Simulation summary

Compound, Space group, System, Functional, Theoretical band gap [eV], lab value
orthorhombic MoNbO4, #65, -, LDA, 0.00, -
MnCr2O4, I41md, +3% biaxial strain in the (100) plane, PBEsol, 1.03, "unstrained MnCr2O4 (Fd-3m): band gap 2.5 eV (single crystal, 10 K, optical conductivity onset from reflectivity)"
orthorhombic ordered Ge0.3Si0.7, #44, "(001) biaxial strain, ε_∥ = +3%, ε_⊥ = 0", HSE06@PBE, 0.87, "Ge0.3Si0.7 (alloy, amorphous): optical gap 1.5 eV (film, hydrogenated amorphous alloy)"
InGaNAs, Pmm2, -1% biaxial strain in the (100) plane, PBEsol, 0.00, -